{"formula": "Heusler Co2MnGa", "case": "(110) surface, 6.0 Å film", "xc": "DFT-PBEsol", "surface energy [J/m2]": 2.45}
{"formula": "ZrVF6", "sg": "I4/mmm", "case": "W substituting for V, 1 in 4", "xc": "DFT (r2SCAN)", "net spin moment of the cell [μB]": 1, "largest spin moment on one atom [μB]": 2.182}
{"formula": "Cd4Hg2SSe5", "sg": "#1", "xc": "DFT-PBE", "volume [Å³/atom]": 29.4}
{"formula": "In2SeS", "sg": "#160", "case": "2D slab, 2 layers", "xc": "DFT (LDA)", "computed band gap [eV]": 0.97}
{"formula": "Li2CdPd", "sg": "#225", "case": "indium-on-cadmium substitution, 12.5% In", "xc": "DFT (r2SCAN)", "lattice constant a [Å]": 6.210, "mean distance from the doped site to its 8 nearest neighbours [Å]": 2.721, "change in volume per atom [%]": 0.379}
{"formula": "C11b tungsten disilicide", "case": "neutral tungsten-site vacancy, under -0.5% of biaxial strain in the (001) plane, 27-atom cell", "xc": "DFT (LDA)", "density of states within about 0.4 eV of the Fermi level [states/eV per atom]": 0.165}
{"formula": "VSn2S3Se3", "sg": "#8", "case": "2D slab, 2 layers", "xc": "r2SCAN+rVV10", "largest spin moment on one atom [μB]": 1.257}
{"formula": "ZrTiSi2", "sg": "#31", "case": "(100) surface, 7.5 Å film", "xc": "DFT (r2SCAN)", "remark": "doubtful: it includes the strain energy of another functional's geometry", "surface energy [J/m2]": 1.90}
{"formula": "MgCdZn4O6", "sg": "#143", "xc": "DFT-PBE", "electron effective mass [m_e]": 0.17}
{"formula": "In2Sb6Se6TeS5", "case": "2D slab", "xc": "DFT-PBEsol", "formation energy [eV/atom]": -0.28}
{"formula": "ilmenite sodium niobate", "case": "(10-11) surface, 13.4 Å film", "xc": "DFT (r2SCAN)", "ionization potential [eV]": 6.84}
{"formula": "Pb2SSe", "sg": "R-3m", "xc": "hybrid DFT (HSE06)", "computed smallest direct gap [eV]": 0.953, "measured": "PbS0.5Se0.5 (alloy, Fm-3m): band gap 0.33 eV (300 K)"}
{"formula": "HfTiSi4", "sg": "#38", "case": "(010) surface, 3.6 Å film", "xc": "DFT-PBE", "work function [eV]": 4.51}
{"formula": "Sn2GeSi5", "sg": "#8", "case": "neutral silicon-on-tin antisite defect (site 2 of 4), 48-atom cell", "xc": "DFT-PBEsol", "computed gap between filled and empty levels [eV]": 0.000}
{"formula": "calcium disilicide", "sg": "#12", "xc": "DFT (r2SCAN)", "density of states within about 0.4 eV of the Fermi level [states/eV per atom]": 0.247}
{"formula": "LuAl3N4", "sg": "P3m1", "xc": "hybrid DFT (HSE06)", "computed widest gap near the Fermi level [eV]": 3.975, "computed gap between filled and empty levels [eV]": 3.975}
{"formula": "In2GaAs3", "sg": "#119", "case": "(100) surface, 8.3 Å film", "xc": "PET-MAD-S 1.6 (machine-learned potential)", "surface energy [J/m2]": 0.58}
{"formula": "NiCo2Si6", "sg": "P-3m1", "xc": "BLYP", "density of states within about 0.2 eV of the Fermi level [states/eV per atom]": 0.226}
{"formula": "VTaC2", "case": "(11-20)-oriented film, about 9 Å thick ({110} on the underlying cubic axes), with Mo for the outermost V", "xc": "DFT-PBE", "mean distance to the nearest neighbour [Å]": 2.110, "height between the outermost atoms [Å]": 7.854, "distance from a replaced site to the nearest atom of the rest of the film [Å]": 2.017}
{"formula": "WMoN2", "sg": "#25", "case": "(110) surface, 7.0 Å film", "xc": "DFT-PBEsol", "mean distance to the nearest neighbour [Å]": 2.076, "distance between the film's outermost nuclei [Å]": 5.851, "shortest distance between two atoms [Å]": 2.023}
{"formula": "potassium hexafluoroniobate", "sg": "#132", "case": "molybdenum-on-niobium substitution, 1 in 4", "xc": "DFT-PBE", "lattice constant a [Å]": 5.347, "lattice constant c [Å]": 9.964, "mean distance from the doped site to its 6 nearest neighbours [Å]": 1.907, "change in volume per atom [%]": -0.240}
{"formula": "zirconium disulfide", "sg": "#14", "case": "(001) surface, 12.4 Å film", "xc": "DFT-PBEsol", "electron affinity [eV]": 4.47}
{"formula": "Li2MnFeV2O8", "sg": "C2/m", "xc": "DFT (r2SCAN)", "largest spin moment on one atom [μB]": 3.949}
{"formula": "In2O2ClBr", "sg": "#25", "case": "2D slab, 2 layers", "xc": "PBE+D3(BJ)", "remark": "doubtful", "ionization potential [eV]": 7.46}